| crystal | symmetry | system | method | remark | result | observed |
|---|---|---|---|---|---|---|
| HfZrGe2O8 | I-4m2 | +3% biaxial strain in the (100) plane | DFT-PBEsol | - | calculated direct band gap 3.818 eV | - |
| Sc4Zn3CuSn4 | Imm2, #44 | - | PET-OMAD-S (machine-learned potential) | - | cell volume per atom 19.0 Å³/atom | - |
| ZrTiSnS6 | P3m1, #156 | - | rVV10 | - | calculated Eg 0.40 eV | - |
| AlScN2 | C2/m, #12 | - | SevenNet-0 (machine-learned potential) | - | ΔEf -1.50 eV atom⁻¹ | - |
| ScLiTe2 | R3m, #160 | - | DFT-PBEsol | - | electron effective mass 0.67 m_e | - |
| TiAg2 | P6/mmm | - | PET-OMAD-S (machine-learned potential) | - | arithmetic mean of the Voigt and Reuss shear moduli 39.37 GPa; isotropic Young's modulus in the Voigt–Reuss–Hill (VRH) scheme 106.3 GPa; C11 204.3 GPa; C12 122.1 GPa; C13 41.55 GPa; C33 250.0 GPa | - |
| CdZnTe2 | R3m, #160 | +6.75% [1-100]/[0001] shear strain | PBEsol+D3(BJ) | - | E_strained − E_unstrained 6.335 meV atom⁻¹; shearing stress 0.992 GPa | - |
| PtN2 | Pa-3 | - | DFT-r2SCAN | - | minimum optical phonon frequency ω_min at the Γ point (imaginary modes negative) 179.4 cm^-1; average κL at 300 K 258.8 W m⁻¹ K⁻¹; κl,avg (300 K, no isotope scattering) 281.2 W m⁻¹ K⁻¹ | - |
| NbPS | Immm, #71 | - | HISS | - | cell volume per atom 15.9 Å³/atom | volume 16.08 Å³/atom (diffraction) |
| RbLiWO4 | I-4, #82 | - | DFT-r2SCAN | - | cell volume per atom 18.7 Å³/atom | - |
| Cd2AgSn | F-43m | - | PET-OMAD-S (machine-learned potential) | doubtful: the cell is unstable against strain in DFT | C11 52.37 GPa; C12 73.93 GPa; C44 2.88 GPa | - |
| CuGeF6 | P-1, #2 | - | DFT-HSE06 | doubtful: it includes the strain energy of another functional's geometry | ΔEf -2.29 eV atom⁻¹ | - |
| Sr2Pt2Si5Ge | Amm2, #38 | - | DFT-HSE06 | - | cell volume per atom 18.7 Å³/atom | - |
| IrPtAl2 | P4/mmm | - | DFT-HSE06 | - | cell volume per atom 13.8 Å³/atom | - |
| Si2GeSn | Cm, #8 | - | DFT (LDA) | - | ΔEf 0.20 eV atom⁻¹ | - |
| RbLiCl2 | P4/nmm, #129 | uniaxially strained by +0.8% along [001] | DFT-HSE06 | - | calculated Eg 6.09 eV | - |
| Nb3MoRu2 | P4/mmm, #123 | - | DFT-PBEsol | - | cell volume per atom 15.8 Å³/atom | - |
| CaMn2Si2N | I4/mmm, #139 | - | DFT (LDA) | not the ground state; doubtful: it includes the strain energy of another functional's geometry | ΔEf -0.60 eV atom⁻¹ | - |
| Sn4Si3C | P3m1, #156 | - | DFT-HSE06 | - | DOS near EF (about ±0.2 eV) 0.070 states/eV per atom | - |
| Zr2CuAs4 | P-4m2 | - | MACE-MPA-0 (machine-learned potential) | without LO-TO splitting | highest-frequency Γ mode without LO–TO splitting 217 cm^-1 | - |
| MgNi3S4 | P-43m, #215 | +3% [001]/[110] shear strain | DFT (LDA) | - | calculated Eg 0.00 eV | - |
| Ba2AgAs | Fm-3m, #225 | - | PBEsol+D3 | - | ΔEf -0.79 eV atom⁻¹ | - |
| Pb2Sn2S3Se | R-3m | - | DFT-PBEsol | - | bulk modulus 59 GPa | - |
| CaTl2I4 | C2/m, #12 | uniaxially strained by -2.4% along [010] | evGW0@PBEsol | - | calculated Eg 3.73 eV | - |